Computed values

compound, symmetry, case, method, remark, magnetic moment per atom [μB/atom], expt.
Ni2PdCoFe2, -, "film with its surfaces parallel to the (100) planes, around 11 Å in thickness, indices relative to the ordered structure's axes, outermost Ni exchanged for Ir", r²SCAN, -, 1.58, -
SmB2C2, P4/mbm, -, vdW-DF2, -, 1.12, -
CuScYS2Te2O14, P1, -, HSE06, -, 0.05, -
MnCr2V, F-43m, "(110) surface, 10.0 Å slab", r²SCAN, "doubtful: the run may have ended in a false, metastable or unconverged electronic or spin state", 0.89, -
Au3Ni4, I4/mmm, "(101) surface, 8.2 Å slab", r2SCAN+rVV10, -, 0.44, -
FeGe2, -, "film with its surfaces parallel to the (100) planes, ~9 Å thick", HISS, -, 0.78, -
CrZrHf2N4, Pmmm, -, HISS, -, 0.38, -
Ti6WO12, R-3, "(11-20) surface, 9.0 Å film", HSE06, -, 0.21, -
OsCrKO6, P312, -, LDA, not the ground state, 0.26, -
Co2MnGe, Fm-3m, -, BEEF-vdW, -, 1.25, "saturation moment per atom = 1.27 μB (low temperature compared to Tc, SQUID magnetometry)"
CoNi2Mn2, Cm, -, PBEsol, -, 0.53, -
Cu4NiCo, P3m1, "(11-20) surface, 7.5 Å slab", AM05, -, 0.37, -
HfCrRuAl, F-43m, "(110) surface, 11.0 Å film", mBEEF, -, 0.77, -
Pd5Fe4, I4/mmm, "(100) surface, 8.0 Å slab", HSE12, -, 1.72, -
NiMg2Br6, C2/m, "2D sheet, 1-layer-thick film", LDA (VWN), -, 0.22, -
Mn2YGeSi, -, "film with its surfaces parallel to the (100) planes, thickness ~8 Å, Fe replacing the outermost Mn atoms", PBEsol, -, 0.67, -
Mn3N, P-6m2, "(11-20) surface, 3.8 Å slab", PBEsol, doubtful, 1.12, -
Pb4Li4YGdCa2, C2/m, -, vdW-DF2, -, 0.58, -
CuGeO3, P21/c, "(010) surface, 13.5 Å slab", r²SCAN, doubtful: two programs disagree under PBEsol, 0.20, -
Fe2Ni3, C2/m, -, PBEsol+SOC, -, 1.44, "Fe0.4Ni0.6 (alloy, Fm-3m): saturation moment per atom = 1.5 μB (magnetisation)"
Cu2Au8Mn, C2/m, -, HSE06, -, 0.41, -
Pt8Fe, I4/mmm, "(100) surface, 8.3 Å slab", r²SCAN, -, 0.69, -
Ir2Ni3, R-3m, "(10-11) surface, 9.1 Å film", r²SCAN, doubtful: two programs disagree under PBEsol, 0.69, -
VZr4CN4, I4mm, -, PBEsol, -, 0.03, -